Simulation summary

1. intermetallic Mg$_{3}$Ag (Immm, #71): revPBE computed bandgap energy 0.00 eV [observed: Mg3Ag (phase not stated): band gap = 0 eV (metallic, no gap)]
2. LaI3 (R-3), sheet, 2 layers: HSE06@PBE computed bandgap energy 4.92 eV [observed: bulk LaI3 (Cmcm): band gap = 3.3 eV]
3. hcp Hf (P63/mmc), (11-20) surface, 4.8 Å film: r²SCAN computed bandgap energy 0.00 eV [observed: bulk Hf (P63/mmc): band gap = 0 eV (a metal, no gap)]
4. rubidium gallium sulfide RbGaS$_{2}$ (C2/c, #15): SCAN computed bandgap energy 3.54 eV
5. platinum cadmium arsenide Pt$_{5}$CdAs (P4/mmm, #123): LDA (VWN) computed bandgap energy 0.00 eV
6. wurtzite gallium phosphide: HSE06@PBE computed bandgap energy 2.16 eV [observed: GaP (P63mc): band gap = 2.19 eV (nanostructure, film, 10 K, photoluminescence excitation)]
7. intermetallic IrPt (Pmmn, #59): PBEsol computed bandgap energy 0.00 eV
8. monoclinic indium monoselenide, free-standing 2D crystal, 1 layer thick: HSE06@PBE computed bandgap energy 2.39 eV [observed: InSe (rhombohedral gamma, R3m): band gap = 1.34 eV (few layers, 12 nm, photoluminescence)]
9. ordered PbTe$_{0.5}$Se$_{0.5}$ (P4/mmm, #123): revPBE (remark: doubtful: so small a gap may close between the k-points) computed bandgap energy 0.06 eV [observed: PbTe0.5Se0.5 (alloy, Fm-3m): band gap = 0.3 eV (300 K, optical gap)]
10. SrHfO3 (Pnma): r²SCANh computed bandgap energy 5.66 eV [observed: SrHfO3 (Pnma): band gap = 6.1 eV (film, spectroscopic ellipsometry)]
11. ordered GaP$_{0.8}$As$_{0.2}$(100) surface (Imm2, #44), 3.9 Å thin film: HSE06@PBE computed bandgap energy 2.54 eV [observed: bulk GaP0.8As0.2 (alloy, F-43m): band gap = 2.06 eV (polycrystal, indirect, photovoltaic and luminescence)]
12. bismuth sulfide (R-3m, #166), free-standing 2D crystal, 1 layer thick: PBE+D3(BJ) computed bandgap energy 1.12 eV [observed: bulk Bi2S3 (Pnma): band gap = 1.27 eV]
13. cadmium indium aluminum oxide CdInAlO$_{4}$ (R3m, #160), (11-20) surface plane, 5.0 Å thin film: PBEsol computed bandgap energy 0.99 eV
14. calcium metatantalate (P4$_{2}$/mnm, #136): HSE06 computed bandgap energy 3.98 eV [observed: CaTa2O6 (phase not stated): band gap = 4.0 eV]
15. silica(010) surface (Cc, #9), 13.2 Å thin film: LDA computed bandgap energy 1.58 eV [observed: bulk SiO2 (α-quartz, P3121): band gap = 8.9 eV]
16. GeCu2O4 (I-42m), (101) surface, 4.1 Å film: PBE computed bandgap energy 0.17 eV